Simulation summary

At the r²SCAN+U level, NaMn4O8 [P2, no. 3] shows a formation enthalpy of -1.92 eV atom⁻¹.
According to r2SCAN, Gd2HfOs6 [R-3m, no. 166] has a volumetric mass density of 17.18 g cm⁻³, an energy above the convex hull of competing phases of 75 meV/atom, a cohesive energy of 7.28 eV atom⁻¹ and a DOS(E_F) of 0.74 per eV per atom.
At the r2SCAN level, Na4Rh9Tl2Pb5 [P6/mmm, no. 191] (without spin polarization) shows a volumetric mass density of 10.74 g cm⁻³, a cohesive energy of 3.63 eV atom⁻¹ and a DOS(E_F) of 0.63 per eV per atom.
According to PBE, Mg2(BH4)3H [R32, no. 155] has a calculated bandgap of 5.83 eV.
At the r2SCAN level, LuAgSe2 [R-3m, no. 166] shows a magnetic moment of 0.00 μ_B/atom.
At the r²SCAN+U level, Ni4Sb2O9 [Cc, no. 9] shows a largest altermagnetic splitting between spin-up and spin-down bands of 0.18 eV, an average AM spin splitting of 0.031 eV and a stabilization energy of the best altermagnetic state over the best non-altermagnetic state of 2.0 meV per magnetic atom.
At the r²SCAN+rVV10 level, Eu(OH)Cl·2H2O [P21, no. 4] (remark: the magnetic order is undecided) shows a largest atomic magnetic moment of 6.74 μ_B, a magnetisation μ_0M of 0.71 T and an energy of the lowest non-ferromagnetic order relative to the ferromagnetic state of 0.0 meV per magnetic atom.
At the r2SCAN level, cubic tripotassium antimonide shows a V/N of 37.8 Å^3/atom. As measured, K3Sb (Fm-3m) has a volume of 38.29 Å³/atom (diffraction).